{"formula": "BaMgBiF (100)", "sg": "P4/nmm", "case": "9.3 Å film", "xc": "GGA-PBEsol", "calculated direct gap E_g,dir [eV]": 0.796, "experiment": "bulk BaMgBiF (LaOAgS-type (1111) tetragonal, P4/nmm): band gap = 0.9 eV (powder, diffuse reflectance)"}